DFT results

r²SCAN run on layered hexagonal (held flat) Al0.67Sc0.33N with Ga on 8.33% of the cation sites, clamped to the wurtzite phase's (0001) plane at -2% biaxial strain, one quasi-random Al28Sc16Ga4N48 cell (remark: not checked against measurements) finished: lattice constant a = 3.203 Å, c-axis lattice parameter = 4.670 Å
LDA run on Sc-substituted polar orthorhombic HfO2 with Sc on 18.8% of cation sites and 4.69% of the O sites vacant to compensate it, stress-free, one quasi-random Hf26Sc6O61 cell (remark: not checked against measurements; the polar phase is strongly distorted; a more distorted form of the stress-free polar phase is lower) finished: lattice constant a = 5.099 Å, lattice constant b = 4.993 Å, c-axis lattice parameter = 5.012 Å
PBEsol run on rutile TiO2, (100) film clamped to the lattice of WO2, space group C2, the ideal rutile cell's axes (remark: not checked against measurements) finished: a = 4.561 Å, lattice parameter b = 4.890 Å, c-axis lattice constant = 2.769 Å, cell volume per formula unit = 30.87 Å^3, largest departure of a unit-cell angle from 90° = 0.2 degrees
PBEsol run on zinc blende AlN with Yb on 16.7% of the cation sites, stress-free, one quasi-random Al40Yb8N48 cell (remark: not checked against measurements) finished: lattice constant a = 4.500 Å
r²SCAN run on polar orthorhombic (Pca21) ZrO2 with Zn on 9.38% of the cation sites and compensating vacancies on 4.69% of the O sites, stress-free, one quasi-random Zr29Zn3O61 cell (remark: not checked against measurements) finished: lattice constant a = 5.259 Å, lattice constant b = 5.061 Å, c-axis lattice parameter = 5.122 Å
PBEsol run on wurtzite AlN with 12.5% Zn and 12.5% Ti on the cation sublattice, stress-free, one quasi-random Al36Zn6Ti6N48 cell (remark: not checked against measurements) finished: lattice constant a = 3.159 Å, c-axis lattice parameter = 5.005 Å
LDA run on wurtzite GaN with 25% Lu on the cation sublattice, stress-free, one quasi-random Ga36Lu12N48 cell (remark: not checked against measurements) finished: lattice constant a = 3.283 Å, c-axis lattice parameter = 5.201 Å
PBEsol run on yttrium- and molybdenum-doped TiO2 anatase (2 Y and 1 Mo in place of titanium in 8 formula units), lowest arrangement found, stress-free, space group P1, the ideal anatase cell's axes a ≤ b (remark: not checked against measurements; the anatase cell is partly reconstructed) finished: a = 3.716 Å, lattice parameter b = 3.819 Å, c-axis lattice constant = 10.616 Å, cell volume per formula unit = 37.01 Å^3, largest departure of a unit-cell angle from 90° = 10.2 degrees
RPBE run on Si3N4 (silicon nitride) (space group No. 176), β-Si3N4-type structure finished: a = 7.696 Å, c-axis lattice parameter = 2.938 Å
r²SCAN run on Ni3Sn-type La3Al finished: a = 7.249 Å, c-axis lattice parameter = 5.444 Å; vs experiment: a = 7.25 Å (polycrystal, X-ray diffraction)
r2SCAN+rVV10 run on sphalerite-type GaN with B occupying 12.5% of the cation sublattice, stress-free, one quasi-random Ga42B6N48 cell (remark: not checked against measurements) finished: lattice constant a = 4.380 Å
PBEsol run on perovskite (CaTiO3)_8 containing 4 substitutional Sn at Ti positions, one quasi-random cell, stress-free, space group P1, pseudocubic axes a ≤ b ≤ c (remark: not checked against measurements) finished: a = 3.865 Å, lattice parameter b = 3.891 Å, c-axis lattice constant = 3.892 Å, cell volume per formula unit = 58.52 Å^3, ⟨B–X–B⟩ angle (B = octahedral cation, X = bridging anion) = 149.1 degrees, largest departure of a unit-cell angle from 90° = 1.6 degrees